HSE06+D3 run on Zn3BeO4 (I-42m) finished: calculated band gap = 3.45 eV
DFT-r2SCAN run on Sc2Rh3Zn (P-3m1) finished: calculated band gap = 0.00 eV
DFT-HSE06 run on AuAgTeSe3 (P21/m, No. 11) finished: calculated band gap = 0.00 eV
DFT-HSE06 run on Tb2Cs3Br9 (R-3c, No. 167) (remark: 4f levels left out) finished: calculated band gap = 5.11 eV
G0W0 with spin-orbit coupling run on TiBa2S4 (Pnma, No. 62) finished: calculated band gap = 3.55 eV
DFT-HSE06 run on PdSi15C16 (I-42m, No. 121) finished: calculated band gap = 0.68 eV
G0W0 with spin-orbit coupling run on Bi2Te3 (C2/m, No. 12) finished: calculated band gap = 0.19 eV [experimental value: Bi2Te3 (rhombohedral tetradymite, R-3m): band gap = 0.15 eV (spectroscopy)]
DFT-HSE06 run on (NH3OH)2C4O4N10·H2O (P21) finished: calculated band gap = 4.14 eV
DFT-HSE06 run on Mg3Tl4F10 (I4/mmm, No. 139) finished: calculated band gap = 4.64 eV
DFT-r2SCAN run on V40SiC16 (P1, No. 1), no spin finished: calculated band gap = 0.00 eV
DFT-HSE06 run on MgZrN2 (P63/mmc) finished: calculated band gap = 1.10 eV
DFT-HSE06 run on Ti7Ni16SiO32 (P-43m, No. 215) finished: calculated band gap = 4.33 eV
DFT-HSE06 run on hexagonal InGaO3 (P63/mmc) finished: calculated band gap = 3.31 eV [experimental value: InGaO3 (β-Ga2O3 type, C2/m): band gap = 3.3 eV (approximate)]
DFT-HSE06 run on ZnNa2GeO4 (Pc, No. 7) finished: calculated band gap = 4.55 eV
DFT-r2SCAN run on Cu8Hg3AuGe4Te8S8 (Cm) finished: calculated band gap = 0.00 eV
DFT-HSE06 run on TlTeS (P21/c, No. 14) finished: calculated band gap = 0.58 eV